Simulation summary

* NbW2CN2 (C2, monoclinic), (100) slab, thickness t = 9.1 Å: DFT-PBEsol mean nearest-neighbour distance 2.105 Å, slab thickness between the outermost nuclei 7.903 Å, smallest interatomic separation 2.037 Å
* ordered ZnSe0.5S0.5 (Pmn2_1, orthorhombic), (100) slab, thickness t = 7.8 Å: DFT-PBEsol ionisation energy 6.01 eV
* NbSi2 (P3_112, trigonal), vanadium dopant on a Nb site, 1 in every 9 substituted: DFT-PBE N(E) within ~0.4 eV of EF 0.340 states/eV per atom
* ordered K0.6Na0.4Cl (Immm, orthorhombic), (010) slab, thickness t = 6.1 Å: DFT (LDA) ionisation energy 6.56 eV
* Al3SbAs2 (Cm, monoclinic): DFT (LDA) calculated band gap 1.13 eV
* Li4AlTaO6 (Amm2, orthorhombic), (010) slab, thickness t = 10.3 Å: HSE06@PBE calculated direct gap Eg,dir 5.465 eV
* C38-type MnAlGe, Si_Ge, 12.5% Si doping: DFT-r2SCAN a 3.848 Å, lattice constant c 5.961 Å, average bond length at the dopant site (9 nearest neighbors) 2.583 Å, atomic volume change ΔΩ/Ω0 -0.811 %
* LuSi2TaO8 (I-4, tetragonal), neutral V_O (site 1 of 2), 24-atom supercell, elemental reference states: SevenNet-0 (machine-learned potential) E_f 5.84 eV
* Si3C2Ge (I-4m2), (100) surface, 6.5 Å film: DFT-r2SCAN mean nearest-neighbour distance 1.931 Å, slab thickness between the outermost nuclei 5.683 Å, smallest interatomic separation 1.818 Å
* ordered SnSe1.25S0.75 (Cm, monoclinic): HSE06@PBE calculated direct gap Eg,dir 1.599 eV
* zinc-blende Si0.5Ge0.5, (110) slab, 13.8-Å-thick slab passivated with hydrogen: HSE06@PBE ionisation energy 4.76 eV
* chalcopyrite CuGaSe2 (I-42d): DFT-PBE average volume per atom 22.8 Å3/atom [measured: volume = 21.76 Å³/atom (293 K, diffraction)]
* Ca4Cl5F3 (P-43m, cubic): DFT-PBEsol calculated band gap 5.10 eV
* hexagonal diamond Sn (P63/mmc): PET-OMAD-S (machine-learned potential) average volume per atom 34.8 Å3/atom [measured: Sn (I41/amd): volume = 27.05 Å³/atom (diffraction)]
* ordered Sn0.75Si0.25 (I-42d, tetragonal): rev-vdW-DF2 N(E) within ~0.2 eV of EF 0.497 states/eV per atom
* InAlBAs3 (P3m1, trigonal): DFT-PBE softest optical mode frequency at q = 0 (negative if unstable) 46.29 cm-1
* AuCuSn2 (Pnnm, orthorhombic): SCAN (remark: doubtful: it includes the strain energy of another functional's geometry) heat of formation -0.11 eV/atom
* ZnS (P4_2/mnm, tetragonal), (001) slab, thickness t = 7.6 Å: DFT-PBEsol surface energy σ 0.54 J/m^2
* InP (P4/nmm, tetragonal): PBE+D3(BJ) average volume per atom 21.2 Å3/atom [measured: InP (F-43m): volume = 25.27 Å³/atom (diffraction)]
* ordered LiTa0.5Nb0.5O3 (R-3, rhombohedral), (11-20) slab, thickness t = 10.4 Å: HSE06@PBE (remark: doubtful: the cells may differ in a second way, such as a distortion that only some of them made, so their differences needn't come from the stated change) calculated direct gap Eg,dir 5.143 eV
* GeSb2Se4 (R3m): rev-vdW-DF2 a 4.017 Å, lattice constant c 38.94 Å, mass per unit volume 5.786 g/cm^3, mean nearest-neighbour distance 2.785 Å, mean layer spacing 12.98 Å
* ordered Zn0.25Cd0.75O (P-43m, cubic), Al_Zn, 1 in every 4 substituted: DFT-r2SCAN (remark: doubtful) energy of substitution -4.35 eV
* Ni (Fm-3m, cubic), (111) slab, thickness t = 8.1 Å: DFT (LDA) work function φ 5.14 eV [measured: work function = 5.27 eV ((111) face, ultraviolet photoemission)]
* pyrite-type PtBi2 (Pa-3, cubic), Zn_Pt, 12.5% Zn doping: DFT (LDA) N(E) within ~0.4 eV of EF 0.410 states/eV per atom
* TaTi3Si4 (Pmmm, orthorhombic), neutral V_Ti (site 3 of 3), 32-atom supercell, elemental reference states: DFT-PBEsol E_f 1.86 eV
* Hf2Zr3CN4 (R-3m, rhombohedral): DFT-r2SCAN N(E) within ~0.4 eV of EF 0.292 states/eV per atom
* ordered Ba0.5Ca0.5F2 (R-3m, rhombohedral), (11-20) slab, thickness t = 6.2 Å: PW91 ionisation energy 6.30 eV
* NaMo3S3 (P6_3/m, hexagonal), Cd_Na, 1 in every 4 substituted: PET-OMat-S (machine-learned potential) energy of substitution 1.98 eV
* ordered In0.5Sc0.5N (Pna2_1, orthorhombic), (010) slab, thickness t = 3.5 Å: PET-MAD-S 1.6+D3(BJ) (machine-learned potential) surface energy σ 1.63 J/m^2
* MgGaAlO4 (Imma, orthorhombic), neutral V_Mg, 28-atom host supercell: DFT-PBEsol mean outward relaxation of the nearest neighbours around the defect 0.114 Å, maximum atomic displacement in the host lattice 0.146 Å
* TlSbPBr (R3m), (11-20) surface, 4.0 Å film: CHGNet 0.3.0 (machine-learned potential) surface energy σ 0.13 J/m^2
* Li2TaSbO6 (R-3, rhombohedral), (11-20) slab, thickness t = 7.8 Å: MACE-MPA-0+D3(BJ) (machine-learned potential) surface energy σ 1.55 J/m^2